Calculated properties

## ordered Sn₀.₂₅Si₀.₇₅ in Fmm2, No. 42, +3% [001] uniaxial strain, lateral dimensions fixed
GGA-PBEsol results
lowest optical phonon at the zone centre (negative if imaginary): 95.79 cm⁻¹

## CuSn₄ in Ccce, No. 68
WC results
density of states within about 0.2 eV of the Fermi level: 0.469 states/eV per atom

## MnBi₂Se₄ in C2/m, No. 12, ε_biax = -1.5% in the (001) plane
GGA-PBEsol results
longest distance from Mn to its first shell of neighbours: 2.685 Å
strain normal to the (001) plane: 1.653 %

## ordered InP₀.₂₅Sb₀.₇₅ in Pmm2, No. 25, +2.4% uniaxial deformation along [001]
GGA-PBEsol results
longest distance from Sb to its first shell of neighbours: 2.849 Å
mean transverse strain: -0.823 %

## CsInO₂ in P6₃/mmc, No. 194
DFT-LDA results
hole mass (harmonic mean over directions): 0.851 m_e

## MoTaS₂Se₂ in P6̄m2, No. 187, applied [112̄0]–[11̄00] shear of +3%
DFT-LDA results
density of states within about 0.2 eV of the Fermi level: 0.443 states/eV per atom

## ScCrB₂O₆ in R3̄, No. 148
PBE+U results
lattice constant a: 4.721 Å
lattice constant c: 15.06 Å

## TaPO₅ in C2/c, No. 15, ε_biax = -3.6% in the (100) plane
r²SCAN results
volume: 11.8 Å³/atom
observed: unstrained TaPO5 (P21/c): volume = 14.08 Å³/atom (diffraction)

## WVO₄ in Cmmm, No. 65
AM05 results
density of states at the Fermi level: 0.518 states/eV per atom
spin polarisation near the Fermi level: 49.82 %
largest spin moment on one atom: 1.303 μB

## CoNiSi4 in P4/mmm, +1% biaxial strain in the (001) plane
GGA-PBEsol results
strain normal to the (001) plane: -1.177 %

## MgAu₂SiS₄ in Pmn2₁, No. 31
GGA-PBE results
volume: 23.4 Å³/atom

## Cd₇Ge in P4/mmm, No. 123
GGA-PBE results
formation energy: 0.02 eV/atom